Simulation summary

Experimentally, unstrained AlSb (zincblende, F-43m) has a static permittivity of 11. According to GGA-PBEsol, wurtzite aluminum antimonide (under biaxial strain of -2.25% in the (10$\bar{1}$0) plane, other dimensions fixed) (remark: doubtful) has a low-frequency dielectric constant of 12.6. At the vdW-DF-cx level, Cu$_{3}$ScSe$_{3}$ (R$\bar{3}$) ((0001) plane strained biaxially by -1.5%) shows a computed lowest direct band-gap energy E$_{dir}$ of 0.829 eV. According to HSE06@PBE, AgLiO$_{6}$Ta$_{2}$ (R3) has a computed lowest direct band-gap energy E$_{dir}$ of 4.184 eV. At the WC level, NbMn2Al (Fm-3m) (on the lattice of VMn2Al) shows a total magnetic moment per atom of 0.47 Bohr magnetons per atom. Measurements on PbSnO3 (Fd-3m) find a volume of 15.39 Å³/atom (diffraction). At the GGA-PBE level, cubic perovskite lead metastannate (initialized in Pm-3m symmetry) shows a V/N of 14.1 Å3/atom. According to RPBE, GeO$_{6}$Sc$_{2}$Zn (P$\bar{6}$m2) (remark: doubtful: it includes the strain energy of another functional's geometry) has an enthalpy of formation of -2.27 eV/atom. At the vdW-DF-C09 level, In4Te2SeS (P3m1) (+1.5% biaxial strain in the (0001) plane) shows a V/N of 32.1 Å3/atom. According to LAK, YInGa2O6 (P-3m1) (remark: doubtful: it includes the strain energy of another functional's geometry) has an enthalpy of formation of -2.58 eV/atom. According to PET-OMat-S (machine-learned potential), ScTiN2 (P3m1) has a V/N of 10.5 Å3/atom. According to PET-MAD-S 1.6 (machine-learned potential), Li2AgSb (Cmcm) (+1.6% biaxial strain in the (001) plane) (remark: without LO-TO splitting) has a highest-frequency Γ mode without LO–TO splitting of 326 cm^-1. According to PBE+U, CoO$_{4}$RbV (Pna2$_{1}$) has a V/N of 18.1 Å3/atom. At the r²SCAN level, Bi$_{2}$In$_{5}$P$_{3}$ (I$\bar{4}$m2) (same cell size and shape as In$_{5}$P$_{3}$Sb$_{2}$) shows a G$_{VRH}$ of 22.74 GPa, a VRH Young's modulus of 60.70 GPa, a stiffness matrix element C11 of 101.4 GPa, a stiffness matrix element C12 of 32.72 GPa, a stiffness matrix element C13 of 50.27 GPa and a stiffness matrix element C33 of 81.15 GPa. As measured, BaBrF (P4/nmm) has a volume of 25.20 Å³/atom (diffraction). At the PBE+D3 level, matlockite-type BaBrF shows a V/N of 25.0 Å3/atom. According to PET-OMAD-S (machine-learned potential), sulfur (R$\bar{3}$m) (remark: doubtful: it includes the strain energy of another functional's geometry) has a total-energy difference E − E_Pm$\bar{3}$m of 0.08 meV/atom. According to DFT-LDA, CdNb$_{2}$S$_{7}$Zn (C2) (remark: doubtful: it includes the strain energy of another functional's geometry) has an enthalpy of formation of -0.71 eV/atom. According to GGA-PBE, Ag3V5P6 (I-43m) has an enthalpy of formation of 0.09 eV/atom. Experiment gives unstrained GaP (F-43m) an electronic permittivity of 9.11. Experiment gives unstrained GaP (zinc blende, F-43m) a refractive index of 3.452 (at 545 nm). At the GGA-PBEsol level, gallium phosphide (R$\bar{3}$m) ((11$\bar{2}$0) plane strained biaxially by +1%) (remark: doubtful) shows a mean clamped-ion dielectric constant of 12.83 and a directionally averaged long-wavelength refractive index of 3.582. At the GW (G₀W₀@PBE) level, I$_{6}$PbSnTl$_{2}$ (P4/m) shows a computed lowest direct band-gap energy E$_{dir}$ of 1.631 eV. According to GGA-PBE, rocksalt barium sulfide (Fm$\bar{3}$m) ((001) plane strained biaxially by +0.5%) (remark: doubtful) has a conduction-band effective mass of 0.45 m_e. According to PET-MAD-S 1.6 (machine-learned potential), BrClLiNa (R3m) (remark: without LO-TO splitting) has a highest-frequency Γ mode without LO–TO splitting of 311 cm^-1. At the GGA-PBE level, GaAlP2 (P3m1) (P3m1 order with 12% unlike pairs) shows an enthalpy of formation of -0.52 eV/atom. At the PET-OMat-S (machine-learned potential) level, a two-dimensional structure of antimony trisulfide (biaxially strained in plane by -1%) (remark: without LO-TO splitting) shows a highest-frequency Γ mode without LO–TO splitting of 288 cm^-1. At the MACE-MPA-0+D3(BJ) (machine-learned potential) level, LaO$_{6}$Sc$_{2}$Y (P$\bar{3}$m1) shows a bulk elastic modulus of 146 GPa. According to GFN1-xTB (tight binding), Al$_{4}$NP$_{3}$ (Amm2) has a lowest zone-center optical phonon frequency (negative if imaginary) of 86.90 cm^-1. In experiments on unstrained MoP (P-6m2), the volume is 14.35 Å³/atom (diffraction). At the SevenNet-l3i5 (machine-learned potential) level, MoP (P-6m2) (-1.2% biaxial strain in the (0001) plane) shows a V/N of 14.4 Å3/atom. At the DFT-LDA level, HfN$_{4}$Ti$_{2}$Zr (P2/m) shows an average DOS within approximately ±0.2 eV of the Fermi level of 0.405 states/eV per atom. At the GGA-PBEsol level, SeTe$_{5}$Zn$_{6}$ (P3m1) (under uniaxial strain of +2% in the [1$\bar{1}$00] direction, other dimensions fixed) shows a conduction-band effective mass of 0.10 m_e. At the GGA-PBE level, STeZn$_{2}$ (R3m) (under uniaxial strain of +2.25% in the [0001] direction, other dimensions fixed) (remark: without LO-TO splitting) shows a highest-frequency Γ mode without LO–TO splitting of 267 cm^-1. At the SevenNet-0 (machine-learned potential) level, LuO$_{3}$Y (R32) ((11$\bar{2}$0) plane strained biaxially by -2%) shows a strain energy of 8.018 meV/atom and a mean in-plane stress (negative in compression) of -4.554 GPa. When unstrained NiAl (CsCl structure, Pm-3m) is measured, the band gap is 0 eV (metallic, no gap). At the r²SCAN level, NiAl (C2/m) (+2% biaxial strain in the (010) plane) shows a computed band gap E$_{g}$ of 0.00 eV. At the GGA-PBE level, Ag$_{3}$Ni$_{3}$Sn$_{2}$ (Pmm2) (uniaxially strained by -1.6% along [001]) shows a V/N of 16.1 Å3/atom. At the GGA-PBEsol level, Al$_{2}$BiLaO$_{6}$ (P4/mmm) (remark: doubtful: it includes the strain energy of another functional's geometry) shows an enthalpy of formation of -2.80 eV/atom.